Simulation summary

## GeTe2 (P41212)
PBEsol+D3(BJ) results
calculated Eg^dir: 1.036 eV

## Ni2N (#60)
HSE03 results
DOS within ~0.4 eV of EF: 0.516 states/eV per atom

## PbCaFeN2 (#12)
PET-OMat-S (machine-learned potential) results
bulk modulus B0: 66 GPa

## TaMoN2 (#25), ordering with Pmm2 symmetry, 17% of pairs unlike
LAK results
remark: doubtful: it includes the strain energy of another functional's geometry
ΔHf: -0.77 eV atom⁻¹

## Ni3Fe (Pmmn), -2% biaxial strain in the (001) plane
PBEsol+DMFT results
maximum dynamically screened moment of a d shell in the paramagnetic state: 2.354 μ_B
largest instantaneous d-shell magnetic moment: 2.646 μ_B

## Hf2Co3Si (#194)
DFT-PBEsol results
ΔHf: -0.70 eV atom⁻¹

## Ca2BiNbO6 (#12), -2% axial strain in the [010] direction
hybrid DFT (HSE06) results
calculated energy gap: 2.97 eV

## AuCu3 (Pmm2)
DFT-PBEsol results
density: 12.41 g/cc
mean nearest-neighbour distance: 2.565 Å
cell length a: 2.724 Å
b: 4.256 Å
c-axis lattice parameter: 4.473 Å
⟨d⟩ from the Cu site to its 12 NNs: 2.635 Å

## Ga2SeS (#160)
PBEsol+D3 results
remark: without LO-TO splitting
maximum zone-center phonon frequency (no LO-TO splitting): 342 cm^-1
lab value: GaSe0.5S0.5 (alloy, layered hexagonal, P63/mmc): highest zone-centre phonon 340 cm⁻¹ (Raman spectroscopy)

## Sn2In2Te5 (#156), ordering with P3m1 symmetry, 36% of pairs unlike
rMS-RPBEl results
remark: doubtful: it includes the strain energy of another functional's geometry
ΔHf: -0.25 eV atom⁻¹

## Al4Ti3O12 (#148)
DFT (r2SCAN) results
ΔHf: -3.31 eV atom⁻¹

## Cu4In4Se7S (#44)
Hartree-Fock results
calculated Eg^dir: 7.298 eV

## Ti2MoSiGe5 (#5)
hybrid DFT (HSE06) results
volume: 15.0 Å³/atom

## Ga4Al2N3AsP2 (R3)
DFT (r2SCAN) results
DOS within ~0.4 eV of EF: 0.067 states/eV per atom

## Fe6Sc2N (#123)
PET-OMat-S (machine-learned potential) results
bulk modulus B0: 125 GPa

## CuSnZn2O4 (#25)
r²SCAN+rVV10 results
magnetic moment per atom: 0.13 μB per atom

## Ta2MoRu8Ni (P3m1)
PET-OMat-S (machine-learned potential) results
minimum optical phonon frequency ω_min at the Γ point (imaginary modes negative): -111.4 cm^-1

## YSc4InN6 (#10)
PET-MAD-S 1.6 (machine-learned potential) results
bulk modulus B0: 179 GPa

## Fe5Pt3 (#123)
BEEF-vdW results
magnetic moment per atom: 1.85 μB per atom

## Hg2Pb2SnSe5 (#139), at 4 GPa
HLE17 results
DOS within ~0.2 eV of EF: 0.189 states/eV per atom

## C8H6Se2 (#14), keeping the C8H6S2 lattice
HSE06+D3(BJ) results
minimum optical phonon frequency ω_min at the Γ point (imaginary modes negative): 36.20 cm^-1

## SnGeS3, freestanding sheet, ε_biax = +3% in plane
DFT-PBEsol results
EA: 3.99 eV

## Hg2Mg3Te5 (#160)
DFT-PBEsol results
electron effective mass: 0.05 m0

## CN (#58), at 16 GPa
hybrid DFT (HSE06) results
distance from N to its farthest first-shell neighbor: 1.449 Å
(V − V0)/V0: -3.978 %